Simulation summary

Crystal  Symmetry  Case  Theory  Remark  Result  experiment
CuGaSiSe<sub>4</sub>  Ama2, #40  -  DFT-r2SCAN  -  density 4.843 g/cm³; mean distance to the nearest neighbour 2.313 Å; lattice constant a 7.998 Å; lattice constant b 7.987 Å; lattice constant c 10.25 Å  CuGaSiSe4 (tetragonal): density = 4.71 g/cm³ (calculated from X-ray cell)
ZrSe2  R-3m  on the lattice of ZrS2  rSCAN  -  density of states within about 0.2 eV of the Fermi level 0.060 states/eV per atom  -
Hf6NO  P-3  -1% biaxial strain in the (0001) plane  DFT-r2SCAN  -  density of states within about 0.4 eV of the Fermi level 0.467 states/eV per atom; energy relative to the unstrained cell 3.268 meV/atom; mean in-plane stress, positive in tension -3.124 GPa  -
CFN  Imm2  at 3 GPa  mTASK  -  hole mass (harmonic mean over directions) 2.768 m_e  -
Rb<sub>4</sub>F<sub>3</sub>Br  Pmmm, #47  -  SevenNet-l3i5 (machine-learned potential)  -  volume 29.4 Å³/atom  -
Mn5Ge  R32  -  DFT-r2SCAN  not the ground state; doubtful  energy of formation 0.01 eV/atom  -
Ga2Al3P5  R3m  +3.6% uniaxial strain along [11-20]  DFT-r2SCAN  -  mean electron mass 0.36 m_e  -
S  C2/m  at 2 GPa  GW (G₀W₀@HSE06)  -  calculated smallest direct gap 2.034 eV  -
CaGe<sub>2</sub>O<sub>5</sub>  P-1, #2  -  MGGAC  -  onset of strong absorption (10 per μm) 5.546 eV; reflectance at 589 nm 8.686 %; refractive index at 589 nm 1.836; extinction coefficient at 589 nm 0.000; refractive index at 193 nm 2.129; extinction coefficient at 193 nm 0.268  -
CaRuPb<sub>2</sub>O<sub>6</sub>  R3, #146  R3 ordering, 43% unlike pairs  DFT-r2SCAN  -  density 7.788 g/cm³; mean distance to the nearest neighbour 2.077 Å; lattice constant a 5.950 Å; lattice constant c 27.19 Å  -
silver(I) oxide  Fd-3m, #227  -  PET-OMAD-S (machine-learned potential)  -  volume 34.4 Å³/atom  Ag2O (Pn-3m): volume = 17.98 Å³/atom (diffraction)
Ti3Sn2N5  C2/m  -1% biaxial strain in the (010) plane  DFT-r2SCAN  -  longest distance from Sn to its first shell of neighbours 2.312 Å; strain normal to the (010) plane 0.328 %  -
beta-Ga2Se3  Cc  -  HSEsol  -  calculated smallest direct gap 1.999 eV  band gap = 1.98 eV (β, 300 K, electrical)
CoSnAl2  Cmcm  on the lattice of CoGaAl2  DFT-PBEsol  -  density of states within about 0.2 eV of the Fermi level 0.393 states/eV per atom; shear modulus (Hill average) 61.22 GPa; Young's modulus (Hill average) 165.9 GPa; Poisson's ratio (Hill average) 0.355; longitudinal speed of sound in a polycrystal 6.259 km/s; transverse speed of sound in a polycrystal 2.969 km/s  -
FePt<sub>3</sub>Pd<sub>12</sub>  P4/mmm, #123  -  MACE-MPA-0 (machine-learned potential)  without LO-TO splitting  top optical phonon 209 cm-1  -
Ca<sub>3</sub>SeO<sub>6</sub>  R-3, #148  -  DFT-PBEsol  -  calculated band gap 2.89 eV  -